Calculated properties

When A15 PtNb3 (space group Pm-3n, no. 223) (+2% (001) biaxial strain) is calculated with DFT (PBE), the density of states within about 0.2 eV of the Fermi level is 1.268 states/eV per atom.
We ran DFT-LDA on intermetallic WMo2 (space group P-3m1, no. 164) (+1% (0001) biaxial strain) and found that its density of states within about 0.2 eV of the Fermi level is 0.579 states/eV per atom, its mean Fermi velocity is 7.461 10⁵ m/s, its energy relative to the unstrained cell is 4.087 meV/atom and its mean in-plane stress, positive in tension is 4.452 GPa.
We ran DFT (PBEsol) on ThAu (space group Cmcm) (-1.5% biaxial strain in the (001) plane) and found that its density of states within about 0.2 eV of the Fermi level is 1.033 states/eV per atom, its mean Fermi velocity is 3.245 10⁵ m/s, its energy relative to the unstrained cell is 4.234 meV/atom and its mean in-plane stress, positive in tension is -1.860 GPa.
When Pd6AlBi (space group P4/mmm) (-1.5% uniaxial strain along [001]) is calculated with DFT (PBEsol) (remark: doubtful), the density of states within about 0.2 eV of the Fermi level is 0.312 states/eV per atom.
When the zirconium silicide ZrSi2 (space group Fddd, no. 70) is calculated with DFT (PBEsol), the density of states within about 0.2 eV of the Fermi level is 0.335 states/eV per atom.
When Ti2Hf2C3N (space group R3m, no. 160) is calculated with DFT (PBEsol), the density of states within about 0.2 eV of the Fermi level is 0.185 states/eV per atom.
We ran WC on the strontium lanthanum palladium arsenide SrLaPd4As4 (space group C2/m, no. 12) and found that its density of states within about 0.2 eV of the Fermi level is 0.383 states/eV per atom.
We ran r2SCAN meta-GGA on the hafnium ruthenium boride HfRuB (space group P-62m, no. 189) (at the lattice parameters of HfFeB) and found that its density of states within about 0.2 eV of the Fermi level is 0.256 states/eV per atom.
We ran RPBE on intermetallic TaNbNi2Al4 (space group Cm, no. 8) (under an applied pressure of 2.5 GPa) and found that its density of states within about 0.2 eV of the Fermi level is 0.788 states/eV per atom.
We ran DFT (PBE) on Hf2TaS5Se (space group P3m1) (+2% uniaxial strain along [1-100]) and found that its density of states within about 0.2 eV of the Fermi level is 0.277 states/eV per atom.
When intermetallic Mn2FeNi3 (space group Cmmm, no. 65) is calculated with DFT-LDA, the density of states within about 0.2 eV of the Fermi level is 1.389 states/eV per atom, the spin polarisation near the Fermi level is -10.44 % and the largest spin moment on one atom is 2.130 μB.
When the lead zinc selenide PbZnSe2 (space group R-3m, no. 166) (at the lattice parameters of PbCdSe2) is calculated with DFT-LDA, the density of states within about 0.2 eV of the Fermi level is 0.052 states/eV per atom, the elastic constant C11 is 62.12 GPa, the elastic constant C12 is 43.28 GPa, the elastic constant C13 is 30.03 GPa, the elastic constant C33 is 80.04 GPa and the elastic constant C44 is 19.12 GPa.
When AuCs2PCl6 (space group P4/mmm, no. 123) is calculated with optB86b-vdW (remark: doubtful: the k-mesh, or the interpolation on it, may be too coarse), the density of states within about 0.2 eV of the Fermi level is 0.134 states/eV per atom.
We ran DFT-LDA on Ag3Cu2NiSn2 (space group Amm2) and found that its density of states within about 0.2 eV of the Fermi level is 0.409 states/eV per atom.
We ran RPBE on Ni2AgCuAl2 (space group Amm2) (+3.6% biaxial strain in the (001) plane) and found that its density of states within about 0.2 eV of the Fermi level is 0.407 states/eV per atom.
When intermetallic WMo (space group P2_1/m, no. 11) is calculated with AM05, the density of states within about 0.2 eV of the Fermi level is 0.535 states/eV per atom and the mean Fermi velocity is 7.139 10⁵ m/s.
When L10 PtFe is calculated with DFT (PBEsol), the density of states within about 0.2 eV of the Fermi level is 0.647 states/eV per atom, the mean Fermi velocity is 5.147 10⁵ m/s, the spin polarisation near the Fermi level is -34.87 % and the largest spin moment on one atom is 2.855 μB. In the lab, PtFe (P4/mmm) shows an ordered moment of 2.8 μB (for Fe, by neutron diffraction, on a bulk sample).
We ran r2SCAN meta-GGA on intermetallic Pd2Pt3 (space group I4/mmm, no. 139) and found that its density of states within about 0.2 eV of the Fermi level is 1.873 states/eV per atom.
We ran BLYP on the tungsten vanadium nitride W4VN5 (space group I4/m, no. 87) (under an applied pressure of 3 GPa) (remark: doubtful) and found that its density of states within about 0.2 eV of the Fermi level is 0.525 states/eV per atom and its largest spin moment on one atom is 1.851 μB.
When SnGePb4 (space group P3m1, no. 156) is calculated with r2SCAN meta-GGA, the density of states within about 0.2 eV of the Fermi level is 0.200 states/eV per atom.
We ran DFT (PBEsol) on orthorhombic Cu2GeSe3 ((001) plane strained biaxially by +1%, remaining dimensions unchanged) and found that its density of states within about 0.2 eV of the Fermi level is 0.164 states/eV per atom and its energy relative to the unstrained cell is 1.288 meV/atom.
We ran MS2 on intermetallic CoCu (space group R-3m, no. 166) (under uniaxial strain of -0.75% in the [11-20] direction) and found that its density of states within about 0.2 eV of the Fermi level is 0.462 states/eV per atom, its mean Fermi velocity is 5.780 10⁵ m/s, its spin polarisation near the Fermi level is -32.77 % and its largest spin moment on one atom is 1.811 μB.
When intermetallic Ag2CuSn (space group P3m1, no. 156) (under an applied pressure of 2.5 GPa) is calculated with PBEsol+D3(BJ) (remark: doubtful: the k-mesh, or the interpolation on it, may be too coarse), the density of states within about 0.2 eV of the Fermi level is 0.346 states/eV per atom and the mean Fermi velocity is 9.232 10⁵ m/s.
When Sr2TaSnO6 (space group C2/m) is calculated with r2SCAN+rVV10, the density of states within about 0.2 eV of the Fermi level is 0.210 states/eV per atom.